compound & space group & case & method & remark & result & expt. \\
\hline
L21 Co$_{2}$MnGa (110) & - & 6.0 Å slab & DFT-PBEsol & - & electron work function 4.7 eV & - \\
monoclinic Sn$_{2}$GeSi$_{3}$N$_{8}$ & No. 6 & neutral N monovacancy (site 1 of 8), 28 atoms per supercell & DFT-PBEsol & doubtful: the moment doesn't fit the electron count, so bands are partly filled on this k-mesh & total magnetic moment per cell 0.791 Bohr magnetons; max. atomic spin moment m$_{s}$ 0.123 Bohr magnetons & - \\
monoclinic GeSi$_{3}$O$_{8}$ & No. 5 & Al substitutional on Si (site 1 of 2), 1-in-6 replacement & DFT-r2SCAN & - & unit-cell parameter a 7.180 Å; lattice parameter b 7.173 Å; cell length c 6.947 Å; average nearest-neighbor distance at the 4-coordinate dopant site 1.732 Å; volume change per atom 3.796 % & - \\
TiNbMo2 & Imm2 & (010) surface, 6.6 Å film & DFT (LDA) & - & density of states within about 0.2 eV of the Fermi energy 1.326 states/eV per atom & - \\
orthorhombic MoPt$_{2}$ (010) & No. 71 & 9.8 Å slab & DFT-PBEsol & - & density of states within about 0.2 eV of the Fermi energy 0.864 states/eV per atom & - \\
hexagonal BaGe$_{3}$ (10$\bar{1}$1) & No. 194 & 7.7 Å slab & DFT-PBEsol & - & electron work function 3.8 eV & - \\
HfZrCl8 & P2 & - & PET-MAD-S 1.6+D3(BJ) (machine-learned potential) & - & ΔE$_{f}$ -2.2 eV/atom & - \\
rhombohedral NaYS$_{2}$ (sodium yttrium sulfide) & No. 166 & (11$\bar{2}$0) surface plane, 4.0 Å slab & PBE0@PBE & - & IP 6.7 eV & - \\
tetragonal CdHg$_{2}$ZnTe$_{4}$ & No. 82 & In substitutional on Cd, 1-in-4 replacement & rev-vdW-DF2 & doubtful: it includes the strain energy of another functional's geometry & substitution energy E$_{sub}$ 0.6 eV & - \\
orthorhombic Sb$_{2}$Se$_{3}$ (antimony selenide) & No. 62 & - & DFT (LDA) & - & V/N 26 Å^3/atom & volume 27.09 Å³/atom (diffraction) \\
CuSnO2 & P4mm & sheet, 2 layers & DFT (LDA) & doubtful & cleavage energy 0.5 J/m² & - \\
rhombohedral InAlS$_{3}$ & No. 148 & - & DFT-PBE & - & m$_{e}$* 0.13 m_e & - \\
tetragonal Ti$_{4}$NbRu$_{5}$ & No. 83 & - & r²SCAN+rVV10 & doubtful: it includes the strain energy of another functional's geometry & ΔE$_{f}$ -0.7 eV/atom & - \\
tetragonal AgCdSb$_{3}$ & No. 107 & 2D sheet, thickness 1 layer & DFT (LDA) & - & ΔE$_{f}$ 0.2 eV/atom & - \\
rhombohedral InGaSe$_{2}$ & No. 160 & 2D sheet, thickness of 2 layers & PBE+D3(BJ) & doubtful & IP 5.7 eV & - \\
orthorhombic AlGaH$_{6}$ & No. 74 & - & DFT-r2SCAN & - & ΔE$_{f}$ 0.1 eV/atom & - \\
cubic Ge (germanium) & No. 206 & (110) surface plane, H-terminated 7.4 Å slab & rSCAN & - & IP 4.7 eV & - \\
RuNi2AgAl4 & P4/mmm & neutral Ag vacancy, 32-atom cell, from the pure elements & DFT-PBEsol & doubtful: it includes the strain energy of another functional's geometry & formation enthalpy -0.4 eV & - \\
zinc blende magnesium telluride & - & - & DFT-PBE & - & unit-cell parameter a 6.502 Å; density 3.671 g cm⁻³; mean nearest-neighbour distance 2.815 Å; minimum nearest-neighbour distance 2.815 Å & a = 6.42 Å (zincblende); MgTe (wurtzite, P63mc): density 3.85 g/cm³ \\
orthorhombic W$_{3}$MoSe$_{8}$ & No. 25 & neutral Se monovacancy (site 1 of 4), 24 atoms per supercell & GFN1-xTB (tight binding) & - & calculated electronic gap between occupied and empty levels 0.198 eV & - \\
orthorhombic Sr$_{2}$PbO$_{4}$ (strontium orthoplumbate) & No. 55 & neutral Pb-on-Sr antisite, relative to the pure elements, supercell of 28 atoms & SevenNet-l3i5 (machine-learned potential) & - & formation enthalpy 3.8 eV & - \\
fluorite-type platinum dialuminide (111) & No. 225 & 10.2 Å slab & DFT-PBEsol & - & electron work function 4.3 eV & - \\
rhombohedral BaSrNb$_{6}$O$_{12}$ & No. 160 & - & DFT-r2SCAN & - & V/N 12 Å^3/atom & - \\
tetragonal Rb$_{2}$Ca$_{2}$AsSb & No. 99 & Ba substitutional on Rb (next to 4 As, 4 Ca, 4 Rb and 2 Sb), +1.5% biaxial strain in the (001) plane, 1/8 doping & DFT-PBEsol & - & substitution energy E$_{sub}$ 0.4 eV & - \\
orthorhombic MnVO$_{4}$ (100) & No. 65 & 6.3 Å slab & DFT-PBEsol & - & calculated bandgap 0.0 eV & - \\
Mg4SnGeSi2N8 & P1 & - & DFT-PBEsol & - & ΔE$_{f}$ -0.9 eV/atom & - \\
tetragonal ZrO$_{2}$ (zirconia) & No. 137 & - & BLYP & - & calculated widest gap in the density of states around E$_{F}$ 4.129 eV; calculated electronic gap between occupied and empty levels 4.129 eV & band gap 5.8 eV (tetragonal) \\
triclinic Sn$_{2}$Ge$_{3}$Si$_{3}$ & No. 1 & - & DFT-PBEsol & - & unit-cell parameter a 4.102 Å; lattice parameter b 7.110 Å; cell length c 13.57 Å & - \\
trigonal GaAlB$_{4}$N$_{6}$ & No. 156 & - & DFT-PBE & - & ε(0) 9 & - \\
Cu2SeBr & R3m & - & MACE-MPA-0 (machine-learned potential) & without LO-TO splitting & highest optical phonon frequency at Γ 203 cm^-1 & - \\
trigonal WMoSe$_{3}$Te & No. 156 & In substitutional on W, 1-in-4 replacement & DFT-PBE & doubtful: it includes the strain energy of another functional's geometry & substitution energy E$_{sub}$ 3.3 eV & - \\
Pb5S4Se & C2/m & (100) surface, 6.2 Å film & MACE-MPA-0 (machine-learned potential) & - & surface energy γ 0.4 J/m² & - \\